DFT results

When Mg2Cr5C3 [P21/m] is calculated with r2SCAN, the maximum local magnetic moment is 2.13 μB, the Js is 0.00 T and the magnitude of the spin polarisation P at the Fermi energy is 0.00 %.
When Ni2O [Imma] is calculated with r²SCAN+U, the maximum local magnetic moment is 1.26 μB, the Js is 0.74 T, the magnitude of the spin polarisation P at the Fermi energy is 75 % and the min(E_non-FM) − EFM is 6 meV per magnetic atom.
We ran r²SCAN+rVV10 on BaMnCuAsTe [P4/nmm] and found that its maximum local magnetic moment is 3.94 μB, its Js is 0.00 T and its min(E_non-FM) − EFM is -431 meV per magnetic atom.
When Mn2Ni3Si3 [P21/m] is calculated with r2SCAN, the maximum local magnetic moment is 3.32 μB and the magnitude of the spin polarisation P at the Fermi energy is 4 %.
We ran r²SCAN+U on Cu2NiWO5 [P-1] and found that its maximum local magnetic moment is 1.67 μB, its Js is 0.00 T and its min(E_non-FM) − EFM is -4 meV per magnetic atom.
When V7O9 [R3c] is calculated with r²SCAN+U, the maximum local magnetic moment is 1.87 μB, the Js is 0.00 T and the min(E_non-FM) − EFM is -113 meV per magnetic atom.
We ran r2SCAN on CuAl2-type FeSn2 and found that its maximum local magnetic moment is 2.50 μB, its Js is 0.00 T, its magnitude of the spin polarisation P at the Fermi energy is 0.00 % and its min(E_non-FM) − EFM is -63 meV per magnetic atom. In the lab, it shows an ordered moment of 1.6 μB (tetragonal, for Fe, neutron diffraction).
We ran r²SCAN+U on SrMgVF6 [C2/c] and found that its maximum local magnetic moment is 2.20 μB, its Js is 0.00 T and its min(E_non-FM) − EFM is -14.5 meV per magnetic atom.
When Ag4RuO5 [P4/mbm] is calculated with r2SCAN, the maximum local magnetic moment is 0.98 μB, the Js is 0.00 T, the magnitude of the spin polarisation P at the Fermi energy is 0.00 % and the min(E_non-FM) − EFM is -97.7 meV per magnetic atom.
We ran r²SCAN+rVV10 on Y4FeAs4O [R-3m] and found that its maximum local magnetic moment is 2.96 μB, its Js is 0.00 T, its magnitude of the spin polarisation P at the Fermi energy is 0.00 % and its min(E_non-FM) − EFM is -110 meV per magnetic atom.
When CoNiPd2 [Fm-3m] is calculated with r2SCAN, the maximum local magnetic moment is 2.25 μB, the Js is 0.79 T, the magnitude of the spin polarisation P at the Fermi energy is 76 % and the min(E_non-FM) − EFM is 66 meV per magnetic atom.
We ran r2SCAN on CrGe4 [I4/mmm] (remark: the magnetic order is undecided) and found that its maximum local magnetic moment is 2.66 μB, its Js is 0.35 T, its magnitude of the spin polarisation P at the Fermi energy is 16 % and its min(E_non-FM) − EFM is 2 meV per magnetic atom.
We ran r2SCAN on Sr2CuO3 [Immm] and found that its maximum local magnetic moment is 0.46 μB, its Js is 0.00 T and its min(E_non-FM) − EFM is -75 meV per magnetic atom. Measurements on it find an ordered moment of 0.06 μB (orthorhombic chain cuprate, single crystal, for Cu, muon spin rotation and neutron diffraction).
We ran r²SCAN+U on Ca3Fe4V6O24 [P-1] and found that its maximum local magnetic moment is 3.98 μB, its Js is 0.00 T and its min(E_non-FM) − EFM is -10 meV per magnetic atom.
When Nb2VN3 [P-6m2] is calculated with r2SCAN, the maximum local magnetic moment is 1.35 μB, the Js is 0.00 T, the magnitude of the spin polarisation P at the Fermi energy is 0.00 % and the min(E_non-FM) − EFM is -62 meV per magnetic atom.
When Ba4CaGe [P4/nmm] is calculated with r2SCAN, the maximum local magnetic moment is 0.08 μB, the Js is 0.00 T and the min(E_non-FM) − EFM is 62 meV per magnetic atom.
When Cu6HfO8 [Fm-3m] is calculated with r²SCAN+U, the maximum local magnetic moment is 0.62 μB, the Js is 0.00 T and the min(E_non-FM) − EFM is -51.9 meV per magnetic atom.
We ran r²SCAN+U on NiSi2O5 [P2/c] and found that its maximum local magnetic moment is 1.70 μB, its Js is 0.00 T and its min(E_non-FM) − EFM is -1 meV per magnetic atom.
We ran r2SCAN on VMn2GeC [Cmcm] and found that its maximum local magnetic moment is 2.60 μB, its Js is 0.98 T, its magnitude of the spin polarisation P at the Fermi energy is 33 % and its min(E_non-FM) − EFM is 5.5 meV per magnetic atom.
We ran r²SCAN+rVV10 on Sc2Bi [P4/nmm] (remark: the magnetic order is undecided) and found that its maximum local magnetic moment is 0.36 μB, its Js is 0.07 T, its magnitude of the spin polarisation P at the Fermi energy is 12 % and its min(E_non-FM) − EFM is 3 meV per magnetic atom.
When K2CoO3 [Cmce] is calculated with r2SCAN, the maximum local magnetic moment is 2.75 μB, the Js is 0.00 T and the min(E_non-FM) − EFM is -317 meV per magnetic atom.
When Gd3O4 [C2/m] is calculated with r²SCAN+rVV10, the maximum local magnetic moment is 6.86 μB, the Js is 0.00 T and the min(E_non-FM) − EFM is -11 meV per magnetic atom.
When Ba4Mn2TaSbO11F [I4mm] is calculated with r2SCAN, the maximum local magnetic moment is 3.85 μB, the Js is 0.01 T, the magnitude of the spin polarisation P at the Fermi energy is 25 % and the min(E_non-FM) − EFM is -22 meV per magnetic atom.
We ran r²SCAN+U on MnV2O4F2 [P42/mnm] and found that its maximum local magnetic moment is 3.98 μB, its Js is 0.85 T and its min(E_non-FM) − EFM is 27 meV per magnetic atom.
When CoHfS3 [P4/mmm] is calculated with r²SCAN+rVV10, the maximum local magnetic moment is 0.93 μB, the Js is 0.00 T, the magnitude of the spin polarisation P at the Fermi energy is 0.00 % and the min(E_non-FM) − EFM is -21 meV per magnetic atom.
When FeSbO4 [I41md] is calculated with r²SCAN+U+rVV10, the maximum local magnetic moment is 3.99 μB, the Js is 0.00 T and the min(E_non-FM) − EFM is -105 meV per magnetic atom.
When FeInHf2O6 [P-1] is calculated with r²SCAN+U (remark: the magnetic order is undecided), the maximum local magnetic moment is 3.44 μB, the Js is 0.32 T and the min(E_non-FM) − EFM is 0.0 meV per magnetic atom.
We ran r²SCAN+rVV10 on Cr2Mo2Te5 [P-1] (remark: the magnetic order is undecided) and found that its maximum local magnetic moment is 3.51 μB, its Js is 0.34 T, its magnitude of the spin polarisation P at the Fermi energy is 57 % and its min(E_non-FM) − EFM is 0.0 meV per magnetic atom.
We ran r2SCAN on Cr2InSi [P-1] and found that its maximum local magnetic moment is 3.10 μB, its Js is 0.00 T and its magnitude of the spin polarisation P at the Fermi energy is 0.00 %.
When CoGeMoSe6 [Pca21] is calculated with r²SCAN+rVV10 (remark: the magnetic order is undecided), the maximum local magnetic moment is 1.16 μB, the Js is 0.06 T, the magnitude of the spin polarisation P at the Fermi energy is 100 % and the min(E_non-FM) − EFM is 0.0 meV per magnetic atom.
We ran PBEsol on SrNiN [Pnma] and found that its maximum local magnetic moment is 0.25 μB, its Js is 0.00 T, its magnitude of the spin polarisation P at the Fermi energy is 0.00 % and its min(E_non-FM) − EFM is -5 meV per magnetic atom.
When Ir4CuIn4 [Imm2] is calculated with r2SCAN (remark: the magnetic order is undecided), the maximum local magnetic moment is 0.47 μB, the Js is 0.00 T, the magnitude of the spin polarisation P at the Fermi energy is 0.00 % and the min(E_non-FM) − EFM is -2 meV per magnetic atom.